Simulation summary

With PBEsol, we obtain for PbSbAsO6 (P312) a unit cell dimension a of 5.137 Å, a lattice parameter c of 5.410 Å, a crystal density of 6.713 g cm⁻³, an average nearest-neighbour interatomic distance of 1.957 Å and a separation of the closest pair of atoms of 1.866 Å. With RPBE, we obtain for Ni2GeSi (Pmn2_1) (remark: doubtful: it includes the strain energy of another functional's geometry) an enthalpy of formation of -0.34 eV per atom. Calculations on a 2D sheet of TiSnSe4 (P2/m) (1 layer) with PBE+D3(BJ) yield an average nearest-neighbour interatomic distance of 2.598 Å, a thickness between the outermost atoms of 3.183 Å, a unit cell dimension a of 3.589 Å and a length of lattice vector b of 6.553 Å. With rev-vdW-DF2, we obtain for MoN (P31c) a D(E) averaged from about 0.4 eV below to about 0.4 eV above EF of 0.396 states/eV per atom. With HSE06@PBE, we obtain for the (110) facet of stishovite (silica) (P4_2/mnm) (11.8 Å film) a theoretical VBM–CBM gap of 6.02 eV. As measured, bulk SiO2 (P42/mnm) has an optical gap of 8.75 eV (single crystal, 290 K, optical absorption threshold). With PBE, we obtain for Al on the Ni site (Al_Ni) in marcasite-type nickel diarsenide (25% Al) a D(E) averaged from about 0.4 eV below to about 0.4 eV above EF of 0.350 states/eV per atom. With PET-OMat-S (machine-learned potential), we obtain for CoCuAl2 (Pmn2_1) a min. optical phonon freq. at Γ (imag. as negative) of 96.50 cm^-1. Calculations on half-Heusler YAuSn(110) surface (9.4 Å film) with PBEsol yield a theoretical VBM–CBM gap of 0.00 eV. Calculations on TiTaNbC3(010) surface (Imm2) (4.4 Å film) with PBE yield a theoretical VBM–CBM gap of 0.00 eV. With PET-OMat-S (machine-learned potential), we obtain for Ga4Sb3As (P-43m) a bulk modulus B0 of 47 GPa. With PBEsol, we obtain for palladium sulfide (P4_2/mmc) a GH of 20.14 GPa, an E_VRH of 57.11 GPa, an elastic modulus C11 of 156.4 GPa, an elastic modulus C12 of 56.70 GPa, an elastic modulus C13 of 113.7 GPa and an elastic modulus C33 of 249.4 GPa. Calculations on a sheet of Sb4Se5S (Pmn21) (2 layers) with revPBE+D3 yield a CBM depth below vacuum of 4.30 eV. Calculations on the (001) surface of Ni2Cu3 (C2/m) (12.1 Å film) with PBE (remark: doubtful) yield a D(E) averaged from about 0.2 eV below to about 0.2 eV above EF of 0.938 states/eV per atom. Calculations on In on the Al site (In_Al) (site 2 of 3) in Ru8CuAl7 (I4/mmm) (1 in 14) with r2SCAN yield a D(E) averaged from about 0.4 eV below to about 0.4 eV above EF of 0.806 states/eV per atom. Calculations on Al4GeO8(001) surface (C2/m) (15.1 Å film) with vdW-DF-cx yield a VBM depth below vacuum of 6.72 eV. With SevenNet-0 (machine-learned potential), we obtain for rock-salt zinc oxide(001) surface (4.3 Å film) a γ_surf of 0.56 J/m^2.